YNiGe3 [Cmmm]
functional: DFT-PBE
remark: doubtful
mean density of states in a window of roughly ±0.2 eV centred on EF: 0.294 states/eV per atom

In2GaP3 [P3m1]
functional: DFT (r2SCAN)
bulk modulus B0: 73 GPa

trigonal Al₂BN₃ [P3m1, No. 156], at 6 GPa
functional: DFT-PBE
calculated minimum direct band gap: 4.774 eV

cubic ZrO₂ [Fm3̄m, No. 225], at 2.5 GPa
functional: SevenNet-0 (machine-learned potential)
atomic volume: 11.3 A^3/atom
measured: ZrO2 (Fm-3m) at ambient pressure: volume = 11.34 Å³/atom (diffraction)

WMo [I41/amd]
functional: revTPSS
remark: doubtful: it includes the strain energy of another functional's geometry
E − E(Cmmm ordering): -0.049 meV per atom

trigonal ordered Ge₀.₂₅Si₀.₇₅O₂ [P3, No. 143]
functional: SevenNet-0+D3(BJ) (machine-learned potential)
atomic volume: 16.1 A^3/atom

rock salt AgI
functional: DFT (r2SCAN)
bulk modulus B0: 39 GPa
measured: bulk modulus = 26 GPa (B1, 298 K, high-pressure phase, extrapolated to zero pressure, Birch-Murnaghan fit with K0' assumed 5.4, high-pressure X-ray diffraction)

rhombohedral ordered Sn₀.₂Ge₀.₈Se₀.₂Te₀.₈ [R3m, No. 160], uniaxial strain ε = +0.75% along [0001]
functional: DFT-PBEsol
average lateral strain: -0.178 %